Calculated properties

PBEsol gives ZrTi₃Ge₄Si₄ [#5] (ε_[001] = -1%, uniaxial) a theoretical bandgap of 0.00 eV.
HSE06@PBE gives Li₆MgF₈ [#225] ((110) plane strained biaxially by -1%) a theoretical bandgap of 10.81 eV.
PBE+U gives Rb₂V₆O₁₃ [#12] a length of lattice vector a of 15.91 Å, a b lattice parameter of 3.895 Å, a c lattice constant of 9.073 Å and a cell angle beta (conventional cell) of 100.4 °.
PBEsol gives Hf₃SnO₈ [#42] a D_calc of 9.838 g/cm^3, a ⟨dNN⟩ of 2.030 Å, a length of lattice vector a of 7.123 Å, a b lattice parameter of 7.138 Å, a c lattice constant of 10.39 Å and a ⟨dNN⟩ (Sn site, 4-fold coordination) of 1.986 Å.
CHGNet 0.3.0 (machine-learned potential) gives FeAl [Pm-3m] (at 2.5 GPa) a volume of 11.6 Å3/atom. In the lab, FeAl (Pm-3m) at ambient pressure shows a volume of 12.32 Å³/atom (diffraction).
MACE-MPA-0 (machine-learned potential) predicts that luzonite-type In₀.₂₅Ga₀.₇₅As has an empirical-model Hv of 3.826 GPa, a longitudinal wave speed cL in a polycrystal of 4.198 km/s, a vt (polycrystal) of 2.224 km/s and a θD from the mean sound velocity of 252.2 K.
r2SCAN gives Mo₃Sb₂ [#166] (at 3 gigapascals) a volume of 19.2 Å3/atom.
GFN1-xTB (tight binding) predicts that CoNiSi₂ [#26] (-2.4% biaxial strain in (001), no Poisson relaxation) has a strain energy of 12.19 meV/atom and an average in-plane normal stress (+ tensile, − compressive) of -6.695 GPa.
r²SCAN+SOC gives L12 ThRh₃ a formation enthalpy of -0.75 eV atom⁻¹. Experimentally, it has a formation enthalpy of -321.7 kJ/mol (cubic, 298 K).
HSE06 gives HgBr [#139] (using the HgI cell parameters) a theoretical bandgap of 3.40 eV.
PBE gives alpha-Si₃N₄ [#159] ((0001) plane strained biaxially by +2.4%) a length of lattice vector a of 7.997 Å, a c lattice constant of 5.591 Å, a D_calc of 3.009 g/cm^3, a ⟨dNN⟩ of 1.756 Å, a shortest Si–neighbor distance in the first coordination shell of 1.746 Å and a maximum first-shell Si–neighbour separation r_max of 1.779 Å. As measured, unstrained Si3N4 (hexagonal, P31c) has a = 7.748, c = 5.618 Å (298 K, hexagonal form with the longer c axis). As measured, unstrained Si3N4 (α, P31c) has a density of 3.19 g/cm³.
PBE gives CaTi2PAs [P3m1] (at 4 GPa) a length of lattice vector a of 3.998 Å, a c lattice constant of 7.116 Å, a D_calc of 4.076 g/cm^3, a ⟨dNN⟩ of 2.566 Å and a first-shell ⟨d⟩ at the Ti site of 2.612 Å.
LDA predicts that CaZrC₄ [#10] (P1̄ site ordering, fraction of unlike pairs = 67%) has a N(E) within ~0.4 eV of EF of 0.258 states/eV per atom.
PBE predicts that a 2D sheet of PtS₂ has an E_vac − E_CBM of 4.59 eV.
PBE gives In₂Ga₃P₄As [#44] ((010) plane strained biaxially by -1.6%) a maximum first-shell In–neighbour separation r_max of 2.545 Å and a strain along the (010) plane normal of 0.982 %.
AM05 gives HfZr3O8 [P-4m2] (-1.5% biaxial strain in the (001) plane) a harmonic mean of the directional hole effective masses of 1.191 m₀.
PBEsol predicts that CoP [#62] has a formation enthalpy of -0.72 eV atom⁻¹. Experimentally, it has a formation enthalpy of -35 kcal/mol (298 K).
MACE-MPA-0 (machine-learned potential) gives Cu₂AsCl [#156] a lowest q = 0 optical phonon frequency ν_opt (minus sign if imaginary) of 33.36 cm^-1.
r2SCAN predicts that Ge₅Si [#44] has a lowest q = 0 optical phonon frequency ν_opt (minus sign if imaginary) of 85.65 cm^-1.
AM05 predicts that Au [#12] has a N(E) within ~0.2 eV of EF of 0.288 states/eV per atom and a mean Fermi velocity ⟨vF⟩ of 13.64 10⁵ m/s.
B3LYP gives K4PtNiH4 [P4/mmm] (-1% uniaxial strain along [110]) a theoretical direct gap Eg,dir of 1.467 eV.
PBEsol predicts that wurtzite GaP [#186] has a length of lattice vector a of 3.831 Å, a c lattice constant of 6.314 Å, a D_calc of 4.167 g/cm^3, a ⟨dNN⟩ of 2.351 Å and a minimum distance from Ga to any other atom of 2.351 Å. In experiments on GaP (P63mc), a = 3.842, c = 6.335 Å (nanostructure, synchrotron X-ray diffraction). In experiments on GaP (zincblende, F-43m), the density is 4138 kg/m³ (298 K).
PBE gives ordered SnS₁.₇₅Se₀.₂₅ [#160] (ε_[11̄00] = +0.75%, uniaxial) a strain energy of 0.233 meV/atom and a uniaxial stress (+ tensile, − compressive) of 0.448 GPa.
r2SCAN gives InGaSe3 [I4/mcm] a theoretical bandgap of 0.00 eV.